Calculated properties

We ran MS2 on InGaP<sub>2</sub> [P-4m2] and found that its average electron effective mass is 0.11 mₑ. As measured, InGaP2 (alloy, F-43m) has an electron mass of 0.092 m_e (film, optically detected cyclotron resonance). When Ta<sub>2</sub>Mo<sub>4</sub>CN<sub>5</sub> [P3m1] (-1% biaxial strain in the (0001) plane) is calculated with MACE-MPA-0 (machine-learned potential), the E<sub>strained</sub> − E<sub>unstrained</sub> is 4.279 meV atom⁻¹ and the average of the two in-plane principal stresses (tension taken as positive) is -6.736 GPa. When AgIn [P-6m2] (+0.75% uniaxial strain along [11-20]) is calculated with r²SCAN, the theoretical electronic band gap is 0.00 eV. We ran PBE on WTiV2Se8 [C2/m] and found that its total magnetic moment per atom is 0.29 μB/atom. We ran r²SCAN+rVV10 on BaSr<sub>2</sub>Ti<sub>3</sub>O<sub>9</sub> [P4/mmm] and found that its average electron effective mass is 0.60 mₑ. When Sc<sub>3</sub>BN<sub>4</sub> [Pm] (at 9 GPa) is calculated with RPBE, the average electron effective mass is 0.89 mₑ. We ran HSE06@PBE on GaAl<sub>3</sub>O<sub>6</sub> [R3] and found that its theoretical electronic band gap is 6.66 eV. When GaAl3O6 (alloy, R-3c) is measured, the band gap is 7.88 eV (film, XPS energy-loss onset). We ran PBE+D3(BJ) on Bi<sub>2</sub>Se [P-3m1] and found that its density of states N(E) averaged over approximately E<sub>F</sub> ± 0.4 eV is 0.420 states/eV per atom. We ran GFN1-xTB (tight binding) on ZrTi<sub>3</sub>O<sub>8</sub> [P-4m2] (-1.5% uniaxial strain along [110]) and found that its E<sub>strained</sub> − E<sub>unstrained</sub> is 1.136 meV atom⁻¹ and its applied uniaxial stress (σ > 0 for tension) is -2.230 GPa. When CdMg<sub>4</sub>S<sub>4</sub>Te [R3m] (+2% biaxial strain in the (0001) plane) is calculated with PBE, the V/N is 26.1 Å³ per atom. When Ta<sub>3</sub>Mo<sub>2</sub>CrN<sub>6</sub> [C2/m] is calculated with r²SCAN, the theoretical electronic band gap is 0.00 eV. We ran PBEsol on zinc-blende InP [F-43m] (+2.4% shear strain between [110] and [001]) (remark: without LO-TO splitting) and found that its top zone-centre optical mode is 301 cm⁻¹. In the lab, unstrained InP (zinc blende (B3), F-43m) shows a highest zone-centre phonon of 306.9 cm⁻¹ (confocal micro-Raman). When TbTe<sub>2</sub> [P4/nmm] (+1.5% biaxial strain in the (001) plane) is calculated with PBEsol, the density of states N(E) averaged over approximately E<sub>F</sub> ± 0.2 eV is 2.726 states/eV per atom, the spin polarisation of the electronic states near the Fermi level is -93.43 %, the max. atomic spin moment m<sub>s</sub> is 5.664 μB and the average of the two in-plane principal stresses (tension taken as positive) is 1.926 GPa. When PbNbO3 [Pm-3m] is calculated with MACE-MPA-0 (machine-learned potential), the V/N is 14.0 Å³ per atom. When PbCaTi<sub>2</sub>O<sub>6</sub> [P4/mmm] is calculated with PBEsol, the mass per unit volume is 6.239 g/cm3, the average nearest-neighbor distance ⟨d<sub>NN</sub>⟩ is 2.087 Å, the a is 3.878 Å, the lattice parameter c is 7.768 Å and the average distance from the Ca site to its 12 nearest neighbors is 2.703 Å. When B8N5P3 [P3m1] is calculated with PBE+D3(BJ), the ΔE<sub>f</sub> is -0.38 eV/atom. When NaBiPb<sub>2</sub>O<sub>6</sub> [P4mm] (on the lattice of NaBiZr2O6) is calculated with r²SCAN (remark: doubtful), the harmonic average of the effective mass of holes over crystal directions is 4.570 mₑ. We ran rSCAN on Zr2TiN3 [P2/m] and found that its density of states N(E) averaged over approximately E<sub>F</sub> ± 0.4 eV is 0.390 states/eV per atom. When K2TaNbO6 [Amm2] is calculated with PBEsol, the V/N is 12.7 Å³ per atom. When LuScO<sub>2</sub>Br<sub>2</sub> [P4mm] is calculated with PBE+D3(BJ), the a is 3.669 Å, the lattice parameter c is 8.272 Å, the mass per unit volume is 6.141 g/cm3, the average nearest-neighbor distance ⟨d<sub>NN</sub>⟩ is 2.431 Å, the d<sub>min</sub>(Sc–first shell) is 2.093 Å and the longest Sc bond length in the first coordination shell is 2.093 Å. When CaMnSb2 [I4/mmm] (at 8 GPa) is calculated with PBEsol, the V/N is 21.1 Å³ per atom. When VRh3 [Pm-3m] (+0.8% uniaxial strain along [001]) is calculated with MACE-MPA-0 (machine-learned potential), the V/N is 14.0 Å³ per atom. In experiments on unstrained VRh3 (Pm-3m), the volume is 13.66 Å³/atom (diffraction). We ran PBEsol on BaPtAs [P2<sub>1</sub>3] and found that its density of states N(E) averaged over approximately E<sub>F</sub> ± 0.4 eV is 0.424 states/eV per atom. When the molybdenum rhenium sulfide Mo3ReS8 [P-6m2] (+3% (0001) biaxial strain) is calculated with PBE (remark: doubtful), the density of states N(E) averaged over approximately E<sub>F</sub> ± 0.4 eV is 0.253 states/eV per atom and the spin polarisation of the electronic states near the Fermi level is 19.56 %.